Task: estimate the DFT (LDA) result for LiInTe2 (#164).
Answer: volume per atom 25 Å³/atom

Task: estimate the DFT-r2SCAN result for β-ZrSi (#63) (+1% biaxial strain in the (010) plane).
Answer: cell parameter a 3.808 Å, unit cell dimension b 9.906 Å, lattice constant c 3.797 Å, ρ 5.534 g cm⁻³, avg. NN distance r_NN 2.599 Å and minimum first-shell distance around Si 2.449 Å
Measurements on ZrSi (Cmcm) find a = 3.764, b = 9.917, c = 3.748 Å (diffraction, on the paper's own axes). Measurements on unstrained ZrSi (phase not stated) find a density of 5.56 g/cm³ (X-ray).